Simulation summary

D022 TaAl3 by revPBE+D3 → lattice parameter a 3.796 Å, c 8.415 Å; vs lab value: a = 5.433 Å (D0_22, enlarged cell, a is sqrt2 times conventional)
ErFeO3 (space group Pnma) by hybrid DFT (HSE06) (remark: 4f levels left out) → computed direct band gap 3.66 eV; vs lab value: ErFeO3 (Pnma): band gap = 2.1 eV (nanostructure)